Simulation summary

Within r²SCAN+U, scheelite-type YCrO₄ is found to have a maximum integrated spin magnetization within an atomic sphere of 0.80 μB.
Within r²SCAN, V₂AuN (space group R3̄m) is found to have a maximum integrated spin magnetization within an atomic sphere of 0.76 μB.
Within r²SCAN, GdVO4 (space group I41/amd) is found to have a maximum integrated spin magnetization within an atomic sphere of 6.88 μB.
Within r²SCAN, A15 V₃Pd is found to have a maximum integrated spin magnetization within an atomic sphere of 0.91 μB.
Within r²SCAN+U+rVV10, CrI₂ (space group Cmc2₁) is found to have a maximum integrated spin magnetization within an atomic sphere of 3.73 μB and a stabilization energy of the best altermagnetic state over the best competing magnetic state of -7.9 meV per magnetic atom. Measurements on it find an ordered moment of 2.95 μB (for Cr, 8 K, time-of-flight neutron powder diffraction).
Within r²SCAN, MnCoPtZn (space group F-43m) is found to have a maximum integrated spin magnetization within an atomic sphere of 3.79 μB.
Within r²SCAN, TiFePt₆ (space group P4/mmm) is found to have a maximum integrated spin magnetization within an atomic sphere of 3.64 μB.
Within r²SCAN, Zn4MnSe5 (space group Cm) is found to have a maximum integrated spin magnetization within an atomic sphere of 4.26 μB.
Within r²SCAN+rVV10, Gd₅Bi₃ (space group P6₃/mcm) is found to have a maximum integrated spin magnetization within an atomic sphere of 7.54 μB and a stabilization energy of the best altermagnetic state over the best competing magnetic state of -83 meV per magnetic atom.
Within r²SCAN+U, NiTeO₄ (space group Imma) is found to have a maximum integrated spin magnetization within an atomic sphere of 1.69 μB and a stabilization energy of the best altermagnetic state over the best competing magnetic state of -11 meV per magnetic atom.
Within r²SCAN, Ti₄Fe₂In₅ (space group P2/m) is found to have a maximum integrated spin magnetization within an atomic sphere of 1.79 μB.
Within r²SCAN, Sr2CrPt4Ge3 (space group P-4m2) is found to have a maximum integrated spin magnetization within an atomic sphere of 3.35 μB.
Cr2Rh2N (space group R-3m) was studied in r²SCAN, where its maximum integrated spin magnetization within an atomic sphere equals 1.87 μB.
Mn3Cr3O8 (space group C2/m) was studied in r²SCAN+U, where its maximum integrated spin magnetization within an atomic sphere equals 3.97 μB.
GdCoC (space group P4₂/mmc) was studied in r²SCAN, where its maximum integrated spin magnetization within an atomic sphere equals 6.95 μB and its stabilization energy of the best altermagnetic state over the best competing magnetic state equals -63 meV per magnetic atom.
TiZn₅ (space group Immm) was studied in r²SCAN, where its maximum integrated spin magnetization within an atomic sphere equals 0.87 μB.
Within r²SCAN+rVV10, Fr₂PaI₆ (space group Fm3̄m) is found to have a maximum integrated spin magnetization within an atomic sphere of 1.03 μB.
Within r²SCAN, CrNi2Cu (space group P4/mmm) is found to have a maximum integrated spin magnetization within an atomic sphere of 2.46 μB.
UCuPO (space group P4/nmm) was studied in r²SCAN, where its maximum integrated spin magnetization within an atomic sphere equals 1.77 μB. In the lab, it shows an ordered moment of 2.42 μB (for U, 2 K, neutron powder diffraction).
Within r²SCAN+rVV10, FrFeS2 (space group C2/c) is found to have a maximum integrated spin magnetization within an atomic sphere of 3.28 μB.
Within r²SCAN, Sc₂Fe₆Ge₃ (space group P6̄2m) is found to have a maximum integrated spin magnetization within an atomic sphere of 2.66 μB.
Ba₃SrFe₂O₉ (space group P3̄m1) was studied in r²SCAN+U, where its maximum integrated spin magnetization within an atomic sphere equals 2.76 μB.
Ca2CrO4 (space group Pna21) was studied in r²SCAN+U, where its maximum integrated spin magnetization within an atomic sphere equals 1.54 μB and its stabilization energy of the best altermagnetic state over the best competing magnetic state equals -1.8 meV per magnetic atom.
Within r²SCAN+rVV10, Cs₃La₂PaSe₆ (space group C2/m) is found to have a maximum integrated spin magnetization within an atomic sphere of 1.23 μB.
Ba2UZrO6 (space group C2/m) was studied in r²SCAN+U, where its maximum integrated spin magnetization within an atomic sphere equals 1.65 μB.
Within r²SCAN+U, RbNpF₅ (space group C2/c) is found to have a maximum integrated spin magnetization within an atomic sphere of 2.53 μB, a mean spin splitting ⟨ΔE_s⟩ of the filled bands (topmost 1 eV) of 0.000 eV, a mean spin splitting ⟨ΔE_s⟩ of the empty bands (lowest 1 eV) of 0.00 eV and a stabilization energy of the best altermagnetic state over the best competing magnetic state of 0.0 meV per magnetic atom.
Within r²SCAN+rVV10, VC₁₀N₂H₈F₃ (space group I222) is found to have a maximum integrated spin magnetization within an atomic sphere of 1.39 μB.
Na5Co2S4Br (space group I4mm) was studied in r²SCAN, where its maximum integrated spin magnetization within an atomic sphere equals 2.27 μB, its mean spin splitting ⟨ΔE_s⟩ of the filled bands (topmost 1 eV) equals 0.004 eV, its mean spin splitting ⟨ΔE_s⟩ of the empty bands (lowest 1 eV) equals 0.009 eV and its stabilization energy of the best altermagnetic state over the best competing magnetic state equals 2.9 meV per magnetic atom.
Ca₃Mn₂O₆ (space group I4/mmm) was studied in r²SCAN+U, where its maximum integrated spin magnetization within an atomic sphere equals 3.06 μB.
FeCl2 (space group C2/m) was studied in r²SCAN+U+rVV10, where its maximum integrated spin magnetization within an atomic sphere equals 3.62 μB. Measurements on FeCl2 (hexagonal, R-3m) find an ordered moment of 4.4 μB (for Fe, neutron diffraction).
Within r²SCAN, ZnIrAsO₆ (space group P3̄1c) is found to have a maximum integrated spin magnetization within an atomic sphere of 0.73 μB.
Lu₂Mn₁₂P₇ (space group P6̄) was studied in r²SCAN, where its maximum integrated spin magnetization within an atomic sphere equals 3.68 μB.